Simulation summary

* Zn3HgS3Se (No. 6): PET-OMat-S+D3(BJ) (machine-learned potential) bulk modulus 66 GPa
* wurtzite ZnS (No. 186), starting prototype: wurtzite: WC volume 19.2 Å³ per atom; vs experimental value: volume = 19.81 Å³/atom (diffraction)
* MgCo6Ge3Si3 (No. 187): WC (remark: doubtful: it includes the strain energy of another functional's geometry) formation energy -0.43 eV per atom
* Ge2V2Te5 (No. 164), in the Ge2Sb2Te5 lattice: rev-vdW-DF2 spin polarisation near the Fermi level 93.89 %, largest spin moment on one atom 2.128 μB
* PbGe3Se4 (No. 6), under biaxial strain of +3% in the (001) plane, other dimensions fixed: GLLB-SC (remark: doubtful) electron effective mass 0.33 electron masses
* ZrVSi2 (No. 11): PBEsol density 5.429 g/cm³, mean distance to the nearest neighbour 2.495 Å, lattice constant a 5.056 Å, lattice constant b 3.683 Å, lattice constant c 6.524 Å, β of the conventional cell 93.06 °
* MoSSe, two-dimensional (2D) nanosheet: GFN1-xTB (tight binding) (remark: without LO-TO splitting) highest zone-center phonon 377 cm⁻¹
* LiZnF3 (Pnma): LDA electron effective mass 0.51 electron masses
* fluorite CdF2 (No. 225), under biaxial strain of -2% in the (111) plane: PBE (remark: without LO-TO splitting) highest zone-center phonon 293 cm⁻¹; vs experimental value: unstrained CdF2 (Fm-3m): highest zone-centre phonon = 315 cm⁻¹ (300 K, Raman scattering)
* Li2PdH4 (I4/mmm): LDA hole mass (harmonic mean over directions) 1.109 m_e
* ZrSSe, two-dimensional (2D) nanosheet: PET-OMat-S (machine-learned potential) lowest optical phonon at the zone centre (negative if imaginary) 93.11 cm⁻¹
* Ga4PAs3 (No. 121): r2SCAN calculated smallest direct gap 1.278 eV; vs experimental value: Ga4PAs3 (alloy, F-43m): band gap = 1.72 eV (film, photoluminescence)
* GeSi7 (No. 215), [111] axis strained uniaxially by +2%: GW (G₀W₀@PBE) calculated smallest direct gap 0.791 eV
* Ni3Ag3Sn2 (Pmm2): PBE density of states within about 0.2 eV of the Fermi level 0.643 states/eV per atom
* hexagonal La2O3 (P-3m1): LDA (remark: doubtful) hole mass (harmonic mean over directions) 1.549 m_e
* SiGe (Cm), at 3 GPa: r2SCAN (remark: doubtful: the gap is so narrow that the bands may be crossed or inverted) calculated smallest direct gap 0.607 eV